Simulation summary

Compound, Space group, Method, Cell volume per atom [Å³/atom], lab value
tetragonal W₄Pt₄AgAu₃, I4mm, DFT (PBEsol), 15.8, -
orthorhombic Cu₂SiTe₃, Fdd2, PET-OMat-S+D3(BJ) (machine-learned potential), 25.4, -
cubic Ba₂UNiO₆, Fm-3m, HSE06 hybrid DFT, 14.5, -
CdGeO₃ perovskite, Pnma, MACE-MPA-0 (machine-learned potential), 10.8, CdGeO3 (C2/c): volume = 12.98 Å³/atom (diffraction)